Simulation summary

[DFT (LDA)] NbRhCoAg [#47], +3% (001) biaxial strain: calculated bandgap = 0.00 eV
[DFT-PBEsol] InScO₃ [#8]: calculated bandgap = 2.64 eV
[DFT (LDA)] cubic LaAlO₃, +1.6% (001) biaxial strain: calculated bandgap = 3.18 eV; vs experimental value: unstrained LaAlO3 (rhombohedral perovskite, R-3c): band gap = 5.5 eV (single crystal, 300 K, VUV optical absorption)
[DFT-PBEsol] V₂MoRu [#225]: calculated bandgap = 0.00 eV